Ba2CaReO6 (I4/m): calculated and measured properties

### Lattice constant c
| source | value | notes |
|---|---|---|
| GGA-PBEsol | 8.315 Å | calculated |
| r²SCAN | 8.369 Å | calculated |
| expt. | 8.375 Å | diffraction |
| expt. | 8.383 Å | 20 K, powder X-ray diffraction |

### Lattice constant a
| source | value | notes |
|---|---|---|
| GGA-PBEsol | 5.878 Å | calculated |
| r²SCAN | 5.917 Å | calculated |
| expt. | 5.902 Å | 20 K, powder X-ray diffraction |

### Volume
| source | value | notes |
|---|---|---|
| SCAN+rVV10 | 14.55 Å³/atom | calculated |
| GGA-PBEsol | 14.36 Å³/atom | calculated |
| PET-OMat-S (machine-learned potential) | 15.18 Å³/atom | calculated |
| r²SCAN | 14.65 Å³/atom | calculated |
| PET-OMAD-S (machine-learned potential) | 14.39 Å³/atom | calculated |
| GGA-PBE | 14.99 Å³/atom | calculated |
| expt. | 14.56 Å³/atom | diffraction |